Calculated properties

* GeSnSTe (R3m), (11-20) surface, 6.3 Å film: HSE06@PBE calculated band gap 1.0 eV
* Sn2GeTe6, freestanding sheet: HSE06+D3(BJ) calculated band gap 0.0 eV
* MgZnO2 (R-3m): HSE06@PBE calculated band gap 4.2 eV [measured: MgZnO2 (alloy, P63mc): band gap = 4.5 eV (film)]
* monoclinic NiCu2(100) surface (C2/m), t_film = 7.6 Å: DFT-PBE calculated band gap 0.0 eV